First-principles data

| crystal | space group | system | functional | result | expt. |
|---|---|---|---|---|---|
| NiAl | Pnma | - | PET-OMat-S (machine-learned potential) | volume 12.2 Å³/atom | NiAl (Pm-3m): volume 11.96 Å³/atom (diffraction) |
| BaSb2Te4 | - | atomically thin sheet, lattice parameters set to PbSb2Te4 values | HSE06 | calculated smallest direct gap 1.727 eV | - |
| rock-salt stannous telluride | - | P = 1.5 GPa | PBEsol | volume 30.1 Å³/atom | SnTe (Fm-3m) at ambient pressure: volume 31.45 Å³/atom (diffraction) |
| cubic bismuth antimonide (BiSb) | Pm-3m, No. 221 | - | r²SCAN | mean Fermi velocity 13.19 10⁵ m/s | - |
| orthorhombic MnCoPdNi | Pmm2, No. 25 | -3% biaxial strain parallel to (001), zero out-of-plane strain | LDA | density of states within about 0.2 eV of the Fermi level 1.719 states/eV per atom; mean Fermi velocity 1.760 10⁵ m/s; spin polarisation near the Fermi level 3.24 %; largest spin moment on one atom 1.141 μB | - |
| hexagonal ordered W0.5Mo0.5S2 | P-6m2, No. 187 | P = 0.5 GPa | GW (G0W0@LDA) | calculated band gap 1.17 eV | W0.5Mo0.5S2 (alloy, P63/mmc) at ambient pressure: band gap 1.4 eV (photoluminescence at ambient conditions) |
| orthorhombic CrPbO4 | Cmmm, No. 65 | biaxial ε∥ = +1%, (001) plane | PBEsol | lattice constant a 6.742 Å; lattice constant b 6.789 Å; lattice constant c 3.111 Å; density 7.537 g/cm³; mean distance to the nearest neighbour 1.955 Å; shortest distance from Pb to its first shell of neighbours 2.138 Å | unstrained CrPbO4 (crocoite, P21/c): density 6.12 g/cm³ (artificial) |
| MoSi2-type Hf2Cu | I4/mmm, No. 139 | - | PET-OMat-S (machine-learned potential) | volume 18.7 Å³/atom | volume 18.64 Å³/atom (diffraction) |